{"formula": "NaNbWO6", "sg": "P-421m", "case": "+1% biaxial strain in the (001) plane, other dimensions held", "xc": "DFT-r2SCAN", "remark": "doubtful", "electron band mass [m_0]": 0.90}
{"formula": "hexagonal BaAgSb", "sg": "P-6m2", "xc": "vdW-DF3-opt2", "volume [Å3/atom]": 31.2, "observed": "BaAgSb (P63/mmc): volume 30.99 Å³/atom (diffraction)"}
{"formula": "VFe5S8", "sg": "Pm", "case": "at 20 GPa", "xc": "DFT-PBEsol", "density of electronic states g(E) within roughly 0.4 eV on either side of the Fermi level [states/eV per atom]": 0.594}
{"formula": "tetragonal Ba5Sb2OTe", "sg": "P4/mmm", "case": "using the Ba5Sb2OSe cell parameters", "xc": "DFT-r2SCAN", "directionally averaged hole effective mass (harmonic mean) [m_0]": 0.265}
{"formula": "monoclinic Mg3CdHgSeTe4", "sg": "Cm", "xc": "DD-RSH-CAM", "computed Eg (direct) [eV]": 2.323}
{"formula": "wolframite InTaO4", "sg": "P2/c", "case": "shear strain of +2.25% between the [100] and [010] directions", "xc": "HSE06@PBE", "computed Eg (direct) [eV]": 5.627}
{"formula": "MgCu2HfSe4", "sg": "I-4", "xc": "DFT-r2SCAN", "computed bandgap [eV]": 1.68}
{"formula": "tetragonal TiNbCo4", "sg": "P4_122", "xc": "PBEsol+DMFT", "maximum long-time d-shell magnetic moment in the paramagnetic phase [μB]": 0.299, "maximum equal-time d-shell moment [μB]": 1.768, "ratio of the quasiparticle effective mass to the band mass": 1.457}
{"formula": "monoclinic Ni3Sn4", "sg": "C2/m", "case": "shear strain of +4.5% between the [001] and [010] directions", "xc": "BEEF-vdW", "density of electronic states g(E) within roughly 0.2 eV on either side of the Fermi level [states/eV per atom]": 0.409}
{"formula": "tetragonal ScSb2O4Cl", "sg": "P4/mmm", "xc": "DFT-r2SCAN", "volume [Å3/atom]": 14.7}
{"formula": "tetragonal YC2", "sg": "I4/mmm", "xc": "DFT (LDA)", "density of electronic states g(E) within roughly 0.2 eV on either side of the Fermi level [states/eV per atom]": 0.238, "mean carrier speed at the Fermi energy [10⁵ m/s]": 9.950}
{"formula": "NbCo3Ge2", "sg": "P4/mmm", "xc": "DFT-PBEsol", "optical reflectance for 589 nm light [%]": 54.94, "n(589 nm)": 3.372, "imaginary part of the refractive index at 589 nm": 3.290, "n(193 nm)": 1.801, "imaginary part of the refractive index at 193 nm": 2.991}
{"formula": "Y3Sc2SiTe5", "sg": "C2/m", "case": "+0.8% biaxial strain in the (010) plane", "xc": "r2SCAN+D3(BJ)", "density of electronic states g(E) within roughly 0.4 eV on either side of the Fermi level [states/eV per atom]": 0.300, "strain energy per atom [meV per atom]": 1.661, "average in-plane stress (tensile positive) [GPa]": 1.094}
{"formula": "rhombohedral BaZrN2", "sg": "R-3m", "xc": "DFT-PBEsol", "density of electronic states g(E) within roughly 0.2 eV on either side of the Fermi level [states/eV per atom]": 0.174, "mean carrier speed at the Fermi energy [10⁵ m/s]": 2.870, "shear modulus (VRH average) [GPa]": 93.74, "E_Hill [GPa]": 232.7, "C11 [GPa]": 275.5, "C12 [GPa]": 78.79}
{"formula": "trigonal AgNi3Cu2", "sg": "P-3m1", "xc": "DFT-r2SCAN", "volume [Å3/atom]": 11.9}
{"formula": "Ca2LaIr", "sg": "Cmcm", "xc": "DFT-HSE06", "computed bandgap [eV]": 0.00}
{"formula": "monoclinic In2O3", "sg": "C2/m", "case": "(001) plane strained biaxially by +3%, remaining dimensions unchanged", "xc": "DFT-r2SCAN", "average distance from each atom to its closest neighbor [Å]": 2.146, "shortest In–X distance (X in the first shell) [Å]": 2.119, "first-shell In bond distance (max.) [Å]": 2.799}
{"formula": "Cr2OTeBr2", "sg": "Pmmn", "case": "at 1 GPa", "xc": "rVV10", "density of electronic states g(E) within roughly 0.4 eV on either side of the Fermi level [states/eV per atom]": 0.532, "spin polarization ratio near the Fermi energy [%]": 85.02, "highest spin moment of any atom [μB]": 3.091}
{"formula": "C15 ZrFe2", "xc": "BLYP", "remark": "doubtful: it includes the strain energy of another functional's geometry", "formation enthalpy [eV atom⁻¹]": -0.27, "observed": "formation enthalpy -75 kJ/mol"}
{"formula": "trigonal HfAlNbN3", "sg": "P-3m1", "case": "ordered P-3m1 structure with 33% unlike-atom pairs", "xc": "DFT-HSE06", "remark": "doubtful: it includes the strain energy of another functional's geometry", "formation enthalpy [eV atom⁻¹]": -1.26}
{"formula": "tetragonal Hf2MoPb", "sg": "P4/mmm", "xc": "WC", "density of electronic states g(E) within roughly 0.2 eV on either side of the Fermi level [states/eV per atom]": 0.492, "mean carrier speed at the Fermi energy [10⁵ m/s]": 4.448}
{"formula": "tetragonal VNi2Al", "sg": "P4/mmm", "case": "+2% equibiaxial strain in (001)", "xc": "DFT-HSE06", "density of electronic states g(E) within roughly 0.2 eV on either side of the Fermi level [states/eV per atom]": 0.608, "mean carrier speed at the Fermi energy [10⁵ m/s]": 4.207, "strain energy per atom [meV per atom]": 3.096, "average in-plane stress (tensile positive) [GPa]": 1.584}
{"formula": "orthorhombic Fe3GaN", "sg": "Cmcm", "case": "+1.5% equibiaxial strain in (001)", "xc": "DFT-r2SCAN", "first-shell Ga bond distance (max.) [Å]": 2.873, "ε⊥ (normal to the (001) plane) [%]": -0.851}
{"formula": "cubic RuCuZn2", "sg": "Fm-3m", "xc": "DFT-r2SCAN", "computed bandgap [eV]": 0.00}
{"formula": "Ga2Al2NAs3", "sg": "P-4m2", "case": "on the lattice of In2Al2NAs3", "xc": "DFT-HSE06", "computed bandgap [eV]": 0.75}
{"formula": "L10 CoPt", "sg": "P4/mmm", "case": "+3.38% shear strain between [100] and [001]", "xc": "PBEsol+DMFT", "maximum long-time d-shell magnetic moment in the paramagnetic phase [μB]": 1.397, "maximum equal-time d-shell moment [μB]": 1.846, "ratio of the quasiparticle effective mass to the band mass": 3.221}
{"formula": "tetragonal Au5AgP", "sg": "P4/mmm", "xc": "PET-OMat-S (machine-learned potential)", "formation enthalpy [eV atom⁻¹]": 0.05}
{"formula": "monoclinic FeMnPtPd2Ni3", "sg": "Pm", "case": "under 3 GPa pressure", "xc": "DFT-PBEsol", "length of lattice vector a [Å]": 4.526, "unit-cell parameter b [Å]": 2.650, "unit cell dimension c [Å]": 8.515, "crystal density [g cm⁻³]": 11.51, "average distance from each atom to its closest neighbor [Å]": 2.531, "shortest Fe–X distance (X in the first shell) [Å]": 2.552}
{"formula": "tetragonal Yb2PdAuSb2", "sg": "P-4m2", "xc": "SevenNet-l3i5 (machine-learned potential)", "compression modulus [GPa]": 70}
{"formula": "triclinic Li7In", "sg": "P-1", "xc": "DFT-r2SCAN", "crystal density [g cm⁻³]": 1.753, "average distance from each atom to its closest neighbor [Å]": 2.887, "length of lattice vector a [Å]": 5.184, "unit-cell parameter b [Å]": 5.249, "unit cell dimension c [Å]": 5.991, "mean bond length between the In site and its 12 nearest neighbours [Å]": 2.972}
{"formula": "rhombohedral TaSe2", "sg": "R-3m", "xc": "rev-vdW-DF2", "volume [Å3/atom]": 22.2, "observed": "TaSe2 (P63/mmc): volume 21.75 Å³/atom (diffraction)"}
{"formula": "orthorhombic CuC2N3", "sg": "Cmcm", "case": "shear strain of +1.2% between the [001] and [100] directions", "xc": "rev-vdW-DF2", "electron band mass [m_0]": 0.38}